Computed values

| formula | symmetry | case | functional | remark | result | experimental value |
|---|---|---|---|---|---|---|
| GdCu2O4 | C2/c | - | HSE06 | without scattering by spins | lattice thermal conductivity along a at 300 K by the Boltzmann equation in HSE06 14.25 W/(m K); lattice thermal conductivity along b at 300 K by the Boltzmann equation in HSE06 14.79 W/(m K); lattice thermal conductivity along c at 300 K by the Boltzmann equation in HSE06 14.62 W/(m K); mean lattice thermal conductivity with one isotope of each element at 300 K by the Boltzmann equation in HSE06 14.02 W/(m K); lattice thermal conductivity in its best direction at 300 K by the Boltzmann equation in HSE06 14.94 W/(m K) | - |
| Sc$_{6}$O | P-31m | - | r2SCAN | - | formation energy -0.90 eV per atom | - |
| Ta$_{2}$V$_{3}$Si | P6$_{3}$/mmc | (20-23) facet | r2SCAN | - | surface energy 2.85 J/m² | - |
| SnTe3 | P21/m | (012) surface | r2SCAN+rVV10 | - | work function 5.02 eV | - |
| Ga$_{2}$GeSe | I-42d | - | r2SCAN+rVV10 | - | lattice thermal conductivity in its best direction at 300 K by the Boltzmann equation in r2SCAN 10.82 W/(m K) | - |
| CaIr$_{2}$P$_{2}$ | P3$_{2}$21 | temperature: 600, bands: hse06, doping: 19 | Boltzmann transport with scattering in proportion to the density of states (r2SCAN's bands fitted to HSE06's, with spin-orbit coupling) | - | Seebeck coefficient with 10¹⁹ electrons per cm³ at 600 K, with scattering in proportion to the density of states -417 μV/K; Seebeck coefficient with 10¹⁹ holes per cm³ at 600 K, with scattering in proportion to the density of states 419 μV/K | - |
| Hg$_{4}$In$_{3}$ | P-1 | (01-3) facet | r2SCAN | - | surface energy 0.29 J/m² | - |
| bcc elemental iron | - | (321) facet | r2SCAN+rVV10 | - | surface energy 2.93 J/m² | Fe (bcc, Im-3m): mean surface energy 2.1 J/m² |
| Ca$_{5}$MnO$_{6}$ | C2/m | - | r2SCAN+U | - | shear modulus 76 GPa; Young's modulus 189 GPa | - |
| LiGeNbO$_{5}$ | Pnma | - | r2SCAN+rVV10 | - | bulk modulus 109 GPa | - |
| AlSiCN | Pca21 | - | r2SCAN | - | bulk modulus 218 GPa | - |
| strontium ferrate(VI) | I4$_{1}$/a | - | r2SCAN | without scattering by spins | lattice thermal conductivity along a at 300 K by the Boltzmann equation in r2SCAN 2.26 W/(m K); lattice thermal conductivity along b at 300 K by the Boltzmann equation in r2SCAN 2.26 W/(m K); lattice thermal conductivity along c at 300 K by the Boltzmann equation in r2SCAN 1.42 W/(m K); mean lattice thermal conductivity with one isotope of each element at 300 K by the Boltzmann equation in r2SCAN 1.98 W/(m K); lattice thermal conductivity in its best direction at 300 K by the Boltzmann equation in r2SCAN 2.26 W/(m K) | - |
| NbSbO$_{5}$ | C2/c | - | r2SCAN+rVV10 | - | density 5.75 g/cm³; energy above competing phases 28 meV/atom; cohesive energy 5.61 eV/atom | - |
| Nb$_{5}$Se$_{8}$ | C2/m | - | Meep, on r2SCAN+rVV10 | - | wire-grid extinction ratio at 193 nm 22.3 dB; wire-grid transmittance at 193 nm 29 % | - |
| Ti2CSb | P63/mmc | spin-orbit: if heavy | Eliashberg theory (on r2SCAN's linear response, with PBEsol's spin-orbit correction) | - | coherence length without defects in r2SCAN, with any correction for spin-orbit coupling 163 nm; product of λ and the phonons' mean square energy in r2SCAN, with any correction for spin-orbit coupling 560 meV² | - |
| Ca$_{7}$SnN$_{6}$ | Ibam | - | r2SCAN | - | computed least direct gap 1.68 eV | - |
| Sc5O7 | C2/m | - | isotropic Eliashberg theory in r2SCAN | - | superconducting temperature by isotropic Eliashberg theory 0.0 K | - |
| Cu$_{2}$CdIn$_{2}$S$_{5}$ | Cm | - | HSE06 | - | computed least direct gap 1.01 eV; computed band gap with spin-orbit coupling 1.01 eV; density 4.68 g/cm³; energy above competing phases 15 meV/atom | - |
| Sr6MgZr(BO3)6 | R-3 | (3-2-12) surface | r2SCAN | - | surface energy 0.85 J/m² | - |
| CuSn$_{4}$S$_{8}$ | F-43m | - | r2SCAN | - | shear modulus 27 GPa; Young's modulus 69 GPa | - |
| TiVC$_{2}$ | R-3m | (10-14) facet | PBEsol | - | surface energy 1.65 J/m² | - |
| lanthanum gallium germanate | P321 | - | r2SCAN | - | electronic permittivity 3.81; lowest optical vibration at Γ -27 cm⁻¹; highest vibration at Γ, with the longitudinal shift 772 cm⁻¹ | - |
| Pr2NiSn6 | Cmmm | - | Meep, on r2SCAN | - | wire-grid extinction ratio at 365 nm 32.5 dB; wire-grid transmittance at 365 nm 66 % | - |
| KLiCdTe2 | I-4m2 | - | r2SCAN | - | electronic permittivity by r2SCAN 5.46 | - |
| InNbO4 | P2/c | - | r2SCAN+rVV10 | - | volume 12.0 Å³ per atom | volume 11.96 Å³/atom (diffraction) |
| Ho$_{2}$Ta$_{2}$C$_{3}$ | C2/m | - | r2SCAN | - | formation energy -0.65 eV per atom | - |
| L12 VPd$_{3}$ | - | (100) facet | r2SCAN | - | surface energy 1.81 J/m² | - |
| La$_{2}$CuGa | Amm2 | - | r2SCAN | - | formation energy -0.40 eV per atom | - |
| ordered Sr$_{0.5}$Ca$_{0.5}$P | P-62m | - | HSE06 | - | computed least direct gap 1.83 eV; computed band gap with spin-orbit coupling 1.12 eV | - |
| KTbCdTe$_{3}$ | Cmcm | - | HSE06 | 4f levels left out | computed least direct gap 2.20 eV | - |
| Zn2GeSiN4 | Pmn21 | - | HSE06 | - | computed band gap 3.48 eV | - |
| CaU$_{2}$O$_{6}$ | Immm | - | HSE06 | - | computed least direct gap 2.56 eV | - |